{"formula": "tetragonal NaCuAs", "sg": "P4/nmm", "xc": "PBE", "net magnetization [μB per atom]": 0.00}
{"formula": "xenotime yttrium orthophosphate", "xc": "HSE06", "net magnetization [μB per atom]": 0.00}
{"formula": "orthorhombic AlOs(CN)₅", "sg": "Imm2", "xc": "r2SCAN+rVV10", "net magnetization [μB per atom]": 0.00}
{"formula": "tetragonal Th₂AlH₅", "sg": "I4/mcm", "xc": "r2SCAN+rVV10", "net magnetization [μB per atom]": 0.00}
{"formula": "orthorhombic LuGe₃", "sg": "Cmcm", "xc": "LDA", "net magnetization [μB per atom]": 0.00}
{"formula": "tetragonal SrMg₂Sn₂", "sg": "P4/nmm", "xc": "r2SCAN+rVV10", "net magnetization [μB per atom]": 0.00}
{"formula": "KRh2P2", "sg": "I4/mmm", "xc": "PBEsol", "net magnetization [μB per atom]": 0.00}
{"formula": "orthorhombic copper(I) vanadate", "sg": "Pmn2₁", "xc": "r²SCAN", "net magnetization [μB per atom]": 0.00}
{"formula": "monoclinic La₄C₃Br₂", "sg": "C2/m", "xc": "r²SCAN", "net magnetization [μB per atom]": 0.00}
{"formula": "RbKO", "sg": "P-62m", "xc": "r2SCAN+rVV10", "net magnetization [μB per atom]": 0.00}
{"formula": "cubic Cs₃SbTe₄", "sg": "I-43m", "xc": "r2SCAN+rVV10", "net magnetization [μB per atom]": 0.00}
{"formula": "trigonal CaZn₂N₂", "sg": "P-3m1", "xc": "r2SCAN+rVV10", "net magnetization [μB per atom]": 0.00}
{"formula": "monoclinic XeICl", "sg": "P2₁/c", "xc": "r2SCAN+rVV10", "net magnetization [μB per atom]": 0.00}
{"formula": "InGe2Se2Br3", "sg": "R3m", "xc": "r2SCAN+rVV10", "net magnetization [μB per atom]": 0.00}
{"formula": "rhombohedral Sc₂PS", "sg": "R-3m", "xc": "r2SCAN+rVV10", "net magnetization [μB per atom]": 0.00}
{"formula": "orthorhombic Be₂ThTe₄", "sg": "Cccm", "xc": "r²SCAN", "net magnetization [μB per atom]": 0.00}
{"formula": "monoclinic Na₅NbO₅", "sg": "C2/c", "xc": "r²SCAN", "net magnetization [μB per atom]": 0.00}
{"formula": "ZnCr2Se4", "sg": "Fd-3m", "xc": "r2SCAN+rVV10", "net magnetization [μB per atom]": 0.86, "expt.": "saturation moment per atom 0.82 μB (spinel, in a saturating field, 5 K, magnetometry)"}
{"formula": "trigonal WAlGe", "sg": "P3₂12", "xc": "r²SCAN", "net magnetization [μB per atom]": 0.00}
{"formula": "orthorhombic TlLaCdSe₃", "sg": "Cmcm", "xc": "r²SCAN", "net magnetization [μB per atom]": 0.00}
{"formula": "orthorhombic AgInTe", "sg": "Pnma", "xc": "r²SCAN", "net magnetization [μB per atom]": 0.00}
{"formula": "YRuAsO", "sg": "P4/nmm", "xc": "r²SCAN", "net magnetization [μB per atom]": 0.00}
{"formula": "monoclinic LiGa₂F₅", "sg": "C2", "xc": "r²SCAN", "net magnetization [μB per atom]": 0.00}
{"formula": "NaGa2Al2", "sg": "P4/nmm", "xc": "r²SCAN", "net magnetization [μB per atom]": 0.00}